Within PET-OMat-S (machine-learned potential), Si3C2Sn (space group No. 156) (+2.4% biaxial strain parallel to (0001)) is found to have an atomic volume of 16.6 A^3/atom.

Within r²SCAN, BiTaCl8 (space group No. 3) is found to have a conduction-band effective mass of 2.44 m₀.

Within PBEsol, CsRbNiF6 (space group No. 216) is found to have a lowest optical phonon frequency at Γ (imaginary shown as negative) of 63.15 cm^-1.

Within r²SCAN, Heusler NbRu2Al is found to have a density of states N(E) averaged over approximately E_F ± 0.2 eV of 0.041 states/eV per atom.

face-centered cubic Li (+3% biaxial strain parallel to (111)) was studied in MS2, where its atomic volume equals 20.9 A^3/atom. Experimentally, unstrained Li (Fm-3m) has a volume of 21.35 Å³/atom (diffraction).

NiAg3 (space group P4/mmm) (-1.5% uniaxial strain along [110], other dimensions held) was studied in LAK, where its average Fermi velocity equals 6.183 10⁵ m/s.

InGa6As7 (space group No. 160) was studied in PET-MAD-S 1.6+D3(BJ) (machine-learned potential), where its G_VRH equals 38.04 GPa, its isotropic Young's modulus in the Voigt–Reuss–Hill (VRH) scheme equals 95.10 GPa, its second-order elastic constant C11 equals 119.8 GPa, its second-order elastic constant C12 equals 37.83 GPa, its second-order elastic constant C13 equals 30.30 GPa and its second-order elastic constant C33 equals 134.2 GPa.

Within HSE06@PBE, a free-standing 2D crystal of SnBiSbTe4 (in-plane ε_xx = ε_yy = +1.5%) (remark: doubtful: the step to a band edge, which was taken from another method's bands, may not hold here) is found to have a valence band maximum below the vacuum level of 5.23 eV.

Within PET-OMat-S (machine-learned potential), Ca2TiMnO6 (space group P4/mmm) (remark: not the ground state; without LO-TO splitting) is found to have a highest optical phonon frequency at Γ of 722 cm^-1.

Li5TaS5 (space group No. 12) was studied in PBE, where its atomic volume equals 18.3 A^3/atom.

Within LDA, Cs2SnF6 (space group No. 225) is found to have a conduction-band effective mass of 0.63 m₀.

A free-standing 2D crystal of Fe2PCl (-1% uniaxial strain along the shortest lattice vector) was studied in PBE, where its density of states N(E) averaged over approximately E_F ± 0.2 eV equals 0.569 states/eV per atom, its spin polarisation near the Fermi level equals -4.34 %, its largest single-site spin moment (m_max) equals 2.575 μ_B, its E(ε) − E(0) equals 0.031 meV per atom and its in-plane uniaxial stress (+ tensile, − compressive) equals 0.016 N/m.

Within r²SCAN, Pt3CoGeSi3 (space group Pm) (-1% biaxial strain in the (001) plane) is found to have a density of states N(E) averaged over approximately E_F ± 0.2 eV of 0.272 states/eV per atom, an E(ε) − E(0) of 3.037 meV per atom and an average in-plane stress (σ_xx + σ_yy)/2 (tensile > 0) of -3.276 GPa.

Within PBE, Hf3NbO8 (space group No. 25) (remark: doubtful) is found to have a density of states N(E) averaged over approximately E_F ± 0.4 eV of 0.304 states/eV per atom.

Within PBE, TiSiC2 (space group No. 156) is found to have a heat of formation of -0.15 eV atom⁻¹.

Ru2NiSi6 (space group No. 164) was studied in LDA, where its atomic volume equals 14.0 A^3/atom.

Within LDA, Ta2Nb2AsBi3 (space group No. 5) (-1% biaxial strain parallel to (001)) is found to have an a of 5.165 angstrom, a b-axis lattice constant of 12.08 angstrom, a cell parameter along the c axis of 5.229 angstrom, a density ρ of 12.72 g/cm3, a nearest-neighbor distance averaged over all atoms of 2.693 angstrom and a min. Bi–1NN distance of 2.733 angstrom.

Within RPBE, LiAg2Ga (space group No. 225) is found to have a density of states N(E) averaged over approximately E_F ± 0.2 eV of 0.267 states/eV per atom and an average Fermi velocity of 12.31 10⁵ m/s.

Within GFN1-xTB (tight binding), WMoS4 (space group No. 12) (at 1.5 GPa) is found to have a calculated electronic band gap of 1.53 eV. Measurements on WMoS4 (alloy, P63/mmc) at ambient pressure find a band gap of 1.4 eV (photoluminescence at ambient conditions).

Within MS2, TiReS2Te2 (space group No. 187) is found to have a magnetic moment of 0.11 μB/atom.

SnGeS2 (space group No. 6) was studied in rVV10, where its heat of formation equals -0.48 eV atom⁻¹.

quartz-type GeO2 was studied in PBEsol, where its density ρ equals 4.245 g/cm3, its a equals 4.980 angstrom, its cell parameter along the c axis equals 5.717 angstrom and its d_min(Ge–any atom) equals 1.769 angstrom. As measured, it has a density of 4.228 g/cm³ (hexagonal, α-quartz type) and a = 4.99, c = 5.65 Å (α, quartz type (C8)).

Within LDA, Ge4SSe3 (space group No. 6) (at 4 GPa) is found to have an atomic volume of 19.5 A^3/atom.

A sheet of CuF2 (+1.2% biaxial strain in its plane) was studied in PBE, where its valence band maximum below the vacuum level equals 7.56 eV.

Cs2NaGaF6 (space group Fm-3m) was studied in WC, where its calculated direct band gap equals 6.131 eV.

Within PBEsol, InScO3 (space group No. 194) (remark: without LO-TO splitting) is found to have a highest optical phonon frequency at Γ of 634 cm^-1.

Ca3NSb (space group No. 221) (keeping the Ca3NBi lattice) was studied in PBE0@PBE, where its calculated electronic band gap equals 2.01 eV.

ScYO3 (space group R32) was studied in r²SCAN, where its calculated electronic band gap equals 4.94 eV. Experiment gives ScYO3 (amorphous) a band gap of 6.0 eV (film).

Ni3Sn2Sb2 (space group No. 12) was studied in AM05, where its density of states N(E) averaged over approximately E_F ± 0.2 eV equals 0.433 states/eV per atom.

Ni3Cu (space group Cmmm) was studied in PBEsol, where its heat of formation equals 0.03 eV atom⁻¹.

WMo6C7 (space group No. 187) (-1.6% biaxial strain parallel to (11-20)) was studied in r²SCAN, where its density of states N(E) averaged over approximately E_F ± 0.4 eV equals 0.197 states/eV per atom, its E(ε) − E(0) equals 14.00 meV per atom and its average in-plane stress (σ_xx + σ_yy)/2 (tensile > 0) equals -13.78 GPa.

Al2AsSb (space group R3m) (+2% uniaxial strain along [11-20], other dimensions held) was studied in r²SCAN, where its nearest-neighbor distance averaged over all atoms equals 2.527 angstrom, its min. Al–1NN distance equals 2.473 angstrom and its longest Al–X distance (X = first-shell neighbor) equals 2.677 angstrom.